First-principles data

compound & space group & system & method & remark & result & experiment \\
\hline
monoclinic CrTiVSe₄ & Cm, No. 8 & - & r²SCAN & - & largest atomic magnetic moment 2.83 Bohr magnetons; net magnetization 0.00 T; energy gain of the FM state over the most stable alternative spin configuration -21 meV per magnetic atom & - \\
orthorhombic Y₃Co & Pnma, No. 62 & - & r²SCAN & - & magnetic moment 0.00 μB/atom & - \\
tetragonal FeZn & P4/mmm, No. 123 & - & r²SCAN & - & V/N 12.5 Å^3/atom & - \\
tetragonal PbSnO₄ & I4̄, No. 82 & - & r²SCAN & - & density ρ 5.10 g/cm^3; signed distance to the hull of all other phases (positive above) 433 meV atom⁻¹; E_coh 3.89 eV/atom & - \\
chalcopyrite CuInTe₂ & - & - & r2SCAN+rVV10 & - & V/N 29.8 Å^3/atom & volume = 29.33 Å³/atom (diffraction) \\
K3LiP2O7 & C2221 & - & BSE on r2SCAN & - & linear dichroism in O K-edge XAS 2.16 Mb; energy of the first O K-edge peak below the conduction band minimum (BSE) 0.7 eV & - \\
cubic Tb₆In₂C & Fm3̄m, No. 225 & - & r²SCAN & 4f moments left out & magnetic moment 0.00 μB/atom & - \\
chalcopyrite MgGeAs₂ & - & temperature: 900, bands: hse06, carriers: electrons, doping: 19 & phonons at Γ and the response to a field (r2SCAN) & - & zero-frequency dielectric constant ε(0) given to AMSET 12.1; effective phonon energy for polar optical scattering 37 meV & - \\
Cd3BeTe4 & P-43m & - & HSE & - & magnetic moment 0.00 μB/atom & - \\
rhombohedral HgCd₄Te₅ & R3m, No. 160 & - & r2SCAN+rVV10 & - & r2SCAN-BTE phonon thermal conductivity at 300 K, maximised over all directions 1.60 W/(m·K) & - \\
Sr4GeN4 & C2/c & - & r²SCAN & - & magnetic moment 0.00 μB/atom & - \\
hexagonal Li₈CoO₆ & P6₃cm, No. 185 & - & r2SCAN+U & - & magnetic moment 0.33 μB/atom & - \\